Calculated properties

PET-MAD-S 1.6+D3(BJ) (machine-learned potential) run on monoclinic C6H6N2O4S (Cc), pressure: 3 GPa finished: volume = 8.8 Å³/atom; vs expt.: C6H6N2O4S (Cc) at ambient pressure: volume 10.65 Å³/atom (291 K, diffraction)
HSE06 run on Ruddlesden-Popper Ba4Zr3S10 (I4/mmm), uniaxial strain ε = +1.5% along [110] finished: volume = 26.4 Å³/atom
PET-OMat-S+D3(BJ) (machine-learned potential) run on titanite-type CaGe2O5 (C2/c), -1.2% biaxial strain in the (100) plane finished: volume = 11.4 Å³/atom; vs expt.: unstrained CaGe2O5 (P1): volume 11.28 Å³/atom (diffraction)
r²SCAN+D3(BJ) run on 1T-MoS2 (P-3m1) finished: volume = 17.6 Å³/atom; vs expt.: MoS2 (R3m): volume 17.68 Å³/atom (diffraction)
HSE06 run on trigonal Ca3OTe2 (P-3m1) finished: volume = 25.3 Å³/atom
HSE06 run on rhombohedral LaYSbBi (R3m), uniaxial strain ε = +1% along [11-20] finished: volume = 33.1 Å³/atom
r²SCAN run on cubic AgCu7 (Fm-3m) finished: volume = 12.3 Å³/atom
r²SCAN run on trigonal MgMoF6 (P-31c), (0001) in-plane biaxial strain of -0.8% finished: volume = 12.5 Å³/atom
HSE06 run on trigonal Mg4Hg4S7Se (P3m1) finished: volume = 24.8 Å³/atom
HSE06 run on trigonal Pt2NiAuAl6 (P3m1) finished: volume = 15.6 Å³/atom
MACE-MPA-0 (machine-learned potential) run on cubic NiFe (Pm-3m) finished: volume = 11.7 Å³/atom; vs expt.: NiFe (P4/mmm): volume 11.49 Å³/atom (diffraction)
HSE06 run on chalcostibite CuSbS2, pressure: 3 GPa finished: volume = 19.9 Å³/atom; vs expt.: CuSbS2 (Pnma) at ambient pressure: volume 20.69 Å³/atom (diffraction)
Stillinger-Weber (force field) run on rhombohedral Cd7ZnSeTe7 (R3m) finished: volume = 32.4 Å³/atom
MACE-MPA-0 (machine-learned potential) run on La3SnN2 (I4/mmm) finished: volume = 24.4 Å³/atom
r²SCAN+D3(BJ) run on TeSO4 (C2/c), at 2 GPa finished: volume = 16.5 Å³/atom
PBEsol0 run on Sc6MoO12 (R-3) finished: volume = 11.0 Å³/atom
N12 run on tetragonal ordered Ta0.5Nb2.5Ir (P-4m2) finished: volume = 16.8 Å³/atom
MS-PBEl run on double perovskite Ba2ZnMoO6 finished: volume = 13.7 Å³/atom
r²SCAN run on tetragonal La3Cu2 (I4/mmm) finished: volume = 27.0 Å³/atom
r²SCAN run on orthorhombic TiAg6Al5 (Cmmm) finished: volume = 16.5 Å³/atom
MACE-MPA-0 (machine-learned potential) run on tetragonal Ba4Bi2S (I4/mmm) finished: volume = 45.7 Å³/atom
r²SCAN+SOC run on tetragonal MgLa2NiIn (P4/mmm) finished: volume = 28.1 Å³/atom
HSE06 run on NaAg3HfS4 (P-43m) finished: volume = 25.7 Å³/atom
r²SCAN run on CaCoF5 (C2/m) finished: volume = 14.5 Å³/atom